When Li3P (P63/mmc) is measured, the bulk modulus is 30 GPa (hexagonal Na3As-type, powder, 300 K, XRD pressure-volume data). When hexagonal lithium phosphide is calculated with DFT (r2SCAN), the hydrostatic pressure coefficient of the energy gap is -36.9 meV/GPa, the calculated band gap volume deformation potential is 1.52 eV, the calculated change in the smallest direct energy gap per unit volumetric strain is 0.21 eV and the modulus of hydrostatic compression is 41.2 GPa. When Ga3Mg4Pt [Pmm2, No. 25] is calculated with DFT (r2SCAN), the spectral width of the hyperbolic regime is 0.00 eV and the absorptive part ε_2 of the interband dielectric function averaged from 800 to 2500 nm is 42. In experiments on BaTiSe3 (P31c), the band gap is 0.2 eV (lowest absorption edge in polarised infrared transmission). When BaTiSe3 [C2/m] is calculated with hybrid DFT (HSE06), the calculated electronic band gap is 0.00 eV. When CuGa3P2Se2 [P-4m2, No. 115] is calculated with DFT (r2SCAN), the V_zz at the Cu nucleus is -1.99 ×10²¹ V/m², the EFG asymmetry (Cu) is 0.00, the modulus of the copper nuclear quadrupole coupling e²Qq/h is 10.6 MHz, the highest NQR transition frequency for Cu is 5.29 MHz, the V_zz at the P nucleus is -0.167 ×10²¹ V/m² and the EFG asymmetry (P) is 0.76. We ran hybrid DFT (HSE06) on LiAg4F7 [P1] and found that its calculated lowest direct bandgap is 1.75 eV. We ran DFT (r2SCAN) on ordered BaIn1.5Al2.5 [P-4m2, No. 115] and found that its V_zz at the Ba nucleus is 3.12 ×10²¹ V/m², its EFG asymmetry (Ba) is 0.14, its modulus of the barium nuclear quadrupole coupling e²Qq/h is 17.8 MHz and its highest NQR transition frequency for Ba is 8.94 MHz. We ran r2SCAN+rVV10 on La2MnSb4 [P-4m2, No. 115] and found that its ħω_p is 4.43 eV, its √⟨v_F²⟩ is 9.20 ×10⁵ m/s, its λ × ρ_0 is 26.8 ×10⁻¹⁶ Ω m², its plasma frequency along the direction where it is lowest is 1.14 eV, its Drude plasma energy (maximum over directions) is 5.37 eV and its resistivity scaling figure of merit ρλ for the best axis is 18.8 ×10⁻¹⁶ Ω m². We ran DFT (r2SCAN) on Ni4PdZr [F-43m, No. 216] and found that its single-crystal elastic constant C11 is 321 GPa, its single-crystal elastic constant C12 is 142 GPa and its single-crystal elastic constant C44 is 102 GPa. When Cl6Cr2Cs [P-31m, No. 162] is calculated with r2SCAN+U+rVV10, the effective density of states in the valence band at 300 K is 7.2e+20 per cm³, the separation of the two highest valence bands in the VBM spin channel is 1.77 eV and the energy separation between the spin-up and spin-down valence-band maxima is 2.84 eV. We ran DFT (r2SCAN) on MgN4WZn2 [I-42m, No. 121] and found that its hydrostatic pressure coefficient of the energy gap is 6.4 meV/GPa, its calculated band gap volume deformation potential is -0.96 eV, its calculated change in the smallest direct energy gap per unit volumetric strain is -0.96 eV and its modulus of hydrostatic compression is 151 GPa. We ran DFT (r2SCAN) on Nb6O16Sr [Amm2, No. 38] and found that its occupation n_4d per Nb atom is 2.5, its occupied Nb 4d band center relative to the valence band maximum is -4.05 eV, its occupation n_2p per O atom is 4.9 and its occupied O 2p band center relative to the valence band maximum is -2.65 eV. We ran r2SCAN+rVV10 on RaUS3 [Pnma] and found that its energy above hull (E_hull) is 0.0 meV atom⁻¹, its cohesive energy is 5.46 eV per atom, its ρ is 6.43 g/cm3 and its formation energy per atom including spin-orbit coupling is -2.081 eV per atom.